Formula  Symmetry  System  Method  Remark  Calculated Eg [eV]  experiment
gamma-P₃N₅  -  -  DD-r2SCANH  -  4.8  P3N5 (amorphous): optical gap 5.1 eV (film, approximate value)
V₂S₃Te  P3m1  on the lattice of Ge2S3Te  HSE12s  -  0.0  -
SrTa2O6  P4/mmm  -  r2SCAN+rVV10  -  2.7  SrTa2O6 (Pnma): band gap 4.4 eV (powder, diffuse-reflection absorption spectroscopy)
Zn₂Pd₄Mg₃  P-3m1  -  HSE06 hybrid DFT  -  0.0  -
MgCa₂SbAs  Cmc2₁  -  HSE06 hybrid DFT  -  1.2  -
TaNi₂PO₇  Cm  -  HISS  not the ground state  5.9  -
WTi₂  I4/mmm  +3% biaxial strain in the (001) plane, other dimensions held  HISS  -  0.0  -
KNaPbHgCl6  R3  -  DD-r2SCANH  -  4.4  -
CdCl3  C2  -  HSE06 hybrid DFT  -  4.2  -
Na₃Rb₃As₂  R-3m  -  DFT-LDA  doubtful: the gap is so narrow that the bands may be crossed or inverted  0.1  -
SnSr₄Te₅  R-3m  -  DD-RSH-CAM  -  2.2  -
Rb2Na2SeTe  P4mm  -  RS-DDH  -  3.5  -
NbAlPb₂O₆  Fm-3m  +2.4% shear strain between [001] and [110]  DFT (PBEsol)  -  2.4  -
Au₄SrBa  P6/mmm  -  rMS-RPBEl  -  0.0  -
Y2ZnSi  Amm2  -  rev-vdW-DF2  -  0.0  -
hexagonal PdTe  -  +0.5% biaxial strain in the (0001) plane  HSE06 hybrid DFT  -  0.0  unstrained PdTe (NiAs type, P63/mmc): band gap 0 eV (a metal, no gap)
PbHgCuAgTe₄  I-4  -  rev-vdW-DF2  -  0.0  -
Zr2Mo3N5  P-6m2  -  TM  -  0.0  -
Pt₂PbSrBa₂O₆  Cm  +1.6% biaxial strain in the (010) plane, other dimensions held  HSE06 hybrid DFT  -  1.9  -
HgMgTe₂  Pmn2₁  -  HSE06 hybrid DFT  -  1.3  -
BiTaLi₂O₆  R3  +1.5% biaxial strain in the (0001) plane  M06-HF  -  9.2  -
AlBiPAs  R3m  -  HSE06 hybrid DFT  -  0.0  -
ZnCuMg  Imma  -  HSE06 hybrid DFT  -  0.0  -
SnWS₂Se₂  P-6m2  -  r2SCAN+D3(BJ)  -  0.0  -